Calculated properties

AlBN2 (P3m1), C substituting for N (next to 1 Al and 3 B), under -1% of biaxial strain in the (0001) plane, 25% C; revPBE; calculated largest energy gap near the Fermi level: 1.607 eV; calculated energy gap between occupied and unoccupied states: 0.000 eV
cuprite (copper(I) oxide); GGA-PBE; calculated largest energy gap near the Fermi level: 0.548 eV; calculated energy gap between occupied and unoccupied states: 0.548 eV; vs measured: band gap = 2.2 eV (0 K)
rhombohedral boron subphosphide (#166), neutral B self-interstitial, 28-atom cell; r²SCAN; calculated largest energy gap near the Fermi level: 0.718 eV; calculated energy gap between occupied and unoccupied states: 0.000 eV; vs measured: undoped B6P (R-3m): band gap = 3.3 eV (300 K, indirect)
hexagonal MoSeTe (#187), under -0.75% of biaxial strain in the (0001) plane; LDA; calculated largest energy gap near the Fermi level: 0.456 eV; calculated energy gap between occupied and unoccupied states: 0.456 eV
trigonal MgCdZnO3 (#164), Ga dopant on a Cd site, 12.5% Ga; GGA-PBE; calculated largest energy gap near the Fermi level: 0.474 eV; calculated energy gap between occupied and unoccupied states: 0.000 eV
carbon, B on a lattice site in a sheet, under +2% of biaxial strain in its plane, 12.5% B; LDA (remark: doubtful); calculated largest energy gap near the Fermi level: 0.593 eV
zinc blende cadmium telluride (#216), P dopant on a Te site, 1 in 16; PBE+rVV10L; calculated largest energy gap near the Fermi level: 0.592 eV; calculated energy gap between occupied and unoccupied states: 0.000 eV; vs measured: undoped CdTe (cubic, F-43m): band gap = 1.45 eV
rhombohedral MgZnO2 (#166), N dopant on an O site, under -1.5% of biaxial strain in the (0001) plane ({111} on the underlying cubic axes), 1 in 26; B3LYP+D3(BJ); calculated largest energy gap near the Fermi level: 3.534 eV; calculated energy gap between occupied and unoccupied states: 0.000 eV; total spin moment m_s of the cell: 1 μB; max. atomic spin moment m_s: 0.494 μB; vs measured: MgZnO2 (alloy, P63mc): band gap = 4.5 eV (film)
8H-SiC (P63mc), Ga substituting for Si (site 3 of 4), 12.5% Ga; RPBE; calculated largest energy gap near the Fermi level: 0.556 eV; calculated energy gap between occupied and unoccupied states: 0.000 eV; vs measured: undoped SiC (8H, P63mc): band gap = 2.86 eV (indirect, exciton gap)
trigonal TiSiC2 (#156), As dopant on a C site (site 6 of 6), 1 in 18; GGA-PBEsol; calculated largest energy gap near the Fermi level: 0.917 eV; calculated energy gap between occupied and unoccupied states: 0.000 eV
monoclinic Mg4ZnO5 (#12), neutral Zn-on-Mg antisite (site 2 of 2), 30-atom cell; HSE06@PBE; calculated largest energy gap near the Fermi level: 5.215 eV; calculated energy gap between occupied and unoccupied states: 5.215 eV
trigonal Mg3Zn5O8 (#156), Ga dopant on a Zn site (site 5 of 5), 1 in 15; GGA-PBEsol; calculated largest energy gap near the Fermi level: 0.871 eV; calculated energy gap between occupied and unoccupied states: 0.000 eV
tetragonal BST50 (#107), N dopant on an O site (site 2 of 2), 16.7% N; PW91; calculated largest energy gap near the Fermi level: 0.488 eV; calculated energy gap between occupied and unoccupied states: 0.000 eV; vs measured: Ba0.5Sr0.5TiO3 (alloy, Pm-3m): optical gap = 3.2 eV (film, spin-coated at 8000 rpm on Si(100), annealed 850 C, reflectance Tauc plot)
trigonal HfZrS4 (#164), neutral missing Hf atom, under +1.5% of biaxial strain in the (0001) plane, 24-atom cell; vdW-DF-cx; calculated largest energy gap near the Fermi level: 0.749 eV; calculated energy gap between occupied and unoccupied states: 0.749 eV
rhombohedral CdScInO4 (#160), neutral missing In atom, 28-atom cell; HSE; calculated largest energy gap near the Fermi level: 1.323 eV; calculated energy gap between occupied and unoccupied states: 0.000 eV; total spin moment m_s of the cell: 3 μB; max. atomic spin moment m_s: 0.608 μB
tetragonal trisodium vanadate (#121), Ti dopant on a vanadium site, 1 in 4; PBE0+D3(BJ); calculated largest energy gap near the Fermi level: 4.437 eV; calculated energy gap between occupied and unoccupied states: 1.652 eV; total spin moment m_s of the cell: 1 μB; max. atomic spin moment m_s: 0.243 μB
MgTiTa2O8 (P2), neutral O interstitial, 24-atom cell; HSEsol; calculated largest energy gap near the Fermi level: 4.192 eV; calculated energy gap between occupied and unoccupied states: 4.192 eV
Sc4S3Se3, neutral Se-on-S antisite (6-fold site) in a sheet, 20-atom cell; HSE; calculated largest energy gap near the Fermi level: 2.415 eV; calculated energy gap between occupied and unoccupied states: 2.415 eV
hexagonal InGaTe2 (#187), neutral missing Te atom (next to 3 Ga), 32-atom cell; HSE06@PBE; calculated largest energy gap near the Fermi level: 0.864 eV; calculated energy gap between occupied and unoccupied states: 0.864 eV
orthorhombic SnGe2SiO8 (#35); PBE0@PBE; calculated largest energy gap near the Fermi level: 4.381 eV; calculated energy gap between occupied and unoccupied states: 4.381 eV
trigonal Zn2SSe (#156), neutral missing Se atom (site 2 of 3), 36-atom cell; HSE06@PBE; calculated largest energy gap near the Fermi level: 2.607 eV; calculated energy gap between occupied and unoccupied states: 2.607 eV
rhombohedral Sb3V3N8 (#146), Ge dopant on a N site (next to 3 V), 1 in 16; PBE0 (remark: doubtful: the moment doesn't fit the electron count, so bands are partly filled on this k-mesh); calculated largest energy gap near the Fermi level: 1.499 eV; calculated energy gap between occupied and unoccupied states: 0.000 eV; total spin moment m_s of the cell: 0.750 μB; max. atomic spin moment m_s: 0.263 μB
rhombohedral Zn2GaAl3O8 (#166), Li dopant on a Zn site, 1 in 4; PBE+D3(BJ); calculated largest energy gap near the Fermi level: 3.970 eV; calculated energy gap between occupied and unoccupied states: 0.000 eV
rhombohedral Ge3Si3N8 (#146), neutral missing N atom (next to 2 Ge and 1 Si), 28-atom cell; GGA-PBEsol (remark: doubtful: the moment doesn't fit the electron count, so bands are partly filled on this k-mesh); calculated largest energy gap near the Fermi level: 0.965 eV; calculated energy gap between occupied and unoccupied states: 0.000 eV
orthorhombic Hf2SnGeO8 (#71); HSE03; calculated largest energy gap near the Fermi level: 3.511 eV; calculated energy gap between occupied and unoccupied states: 3.511 eV
hexagonal KSnAs (#186); HSEsol; calculated largest energy gap near the Fermi level: 0.781 eV; calculated energy gap between occupied and unoccupied states: 0.781 eV; vs measured: optical gap = 0.65 eV (from a Tauc plot for an indirect gap, at an unstated temperature, by diffuse reflectance)
GaAl6As7 (Cm); PBE+D3; calculated largest energy gap near the Fermi level: 1.227 eV; calculated energy gap between occupied and unoccupied states: 1.227 eV
rhombohedral ZrHf2N4 (#160); GGA-PBE; calculated largest energy gap near the Fermi level: 0.796 eV; calculated energy gap between occupied and unoccupied states: 0.796 eV
hexagonal CdZn2Se3 (#186), Li dopant on a Zn site (site 1 of 2), 1 in 12; r²SCAN; calculated largest energy gap near the Fermi level: 1.442 eV; calculated energy gap between occupied and unoccupied states: 0.000 eV
chalcopyrite BeSiN2 (I-42d); PBE+D3(BJ); calculated largest energy gap near the Fermi level: 3.582 eV; calculated energy gap between occupied and unoccupied states: 3.582 eV
orthorhombic MgCdSSe (#25); LDA; calculated largest energy gap near the Fermi level: 1.621 eV; calculated energy gap between occupied and unoccupied states: 1.621 eV
monoclinic Y2TaNbO8 (#5), Al dopant on an Y site (site 1 of 2), 1 in 4; r²SCAN; calculated largest energy gap near the Fermi level: 3.869 eV; calculated energy gap between occupied and unoccupied states: 3.869 eV